Simulation summary

We ran r²SCAN+D3 on β-MgMoO4 (space group C2/m) (remark: D3 may have made this false) and found that its lattice parameter along the a axis is 10.251 angstrom, its cell length b is 9.233 angstrom, its unit-cell parameter c is 7.023 angstrom and its lattice parameter β is 107.32 deg.
When cubic BaZrO3 (space group Pm-3m) is calculated with PBEsol, the elastic constant C33 is 324 GPa, the elastic constant C44 is 85.5 GPa and the elastic constant C66 is 85.5 GPa.
We ran BLYP on monazite LaPO4 and found that its K0 is 96 GPa. When it is measured, the bulk modulus is 125 GPa (single crystal, high-pressure single-crystal X-ray diffraction).
We ran PBEsol, at 300 K with vibrations, on the crystal relaxed again in that on Pt (space group Fm-3m) and found that its volume per atom is 15.2 Å3/atom. In the lab, it shows a volume of 15.08 Å³/atom (diffraction).
We ran r2SCAN on Sr(OH)2 (space group Pnma) and found that its E_f is -1.97 eV per atom. In experiments on Sr(OH)2 (Pnma), the formation enthalpy is -959 kJ/mol (298 K).
We ran AM05 on Cs2NaBiCl6 (space group Fm-3m) and found that its calculated Eg (direct) is 3.87 eV.
When triclinic LiAl(PO4)(OH) (space group P-1) is calculated with r²SCAN0, the lattice parameter along the a axis is 5.004 angstrom, the cell length b is 5.157 angstrom, the unit-cell parameter c is 7.000 angstrom, the unit-cell parameter α is 106.54 deg, the lattice parameter β is 109.41 deg and the interaxial angle gamma is 97.82 deg. Experiment gives it a = 5.18, b = 7.15, c = 5.04 Å (triclinic montebrasite, structure determination from earlier work, on the paper's own axes).
We ran evGW0 on hexagonal Na3Sb (space group P6_3/mmc) (structure from r2SCAN with the rVV10 vdW correction) and found that its calculated energy band gap is 1.60 eV. Experimentally, it has a band gap of 1.1 eV (hexagonal, Na3As type, n-type).
We ran r²SCANh on hexagonal LiIO3 (space group P6_3) and found that its E_f is -0.97 eV per atom. Experimentally, it has a formation enthalpy of -120.31 kcal/mol (298 K).
We ran r2SCAN on CuMnO2 (space group C2/m) and found that its rigidity modulus μ of the isotropic aggregate is 45.0 GPa, its elastic constant C12 is 60.2 GPa, its elastic constant C33 is 400 GPa, its elastic constant C44 is 29.3 GPa and its elastic constant C66 is 44.5 GPa.
When hexagonal perovskite Ba3MgSb2O9 (structure relaxed with r2SCAN+D4) is calculated with r2SCAN (remark: of the electrons alone, at long wavelengths), the index of refraction (n) is 1.92 and the optical anisotropy Δn is 0.0285.
When sperrylite (PtAs2) is calculated with HSE06+D3, the lattice parameter along the a axis is 5.905 angstrom. In experiments on PtAs2 (Pa-3), a = 5.975 Å (cubic pyrite, powder X-ray diffraction refinement).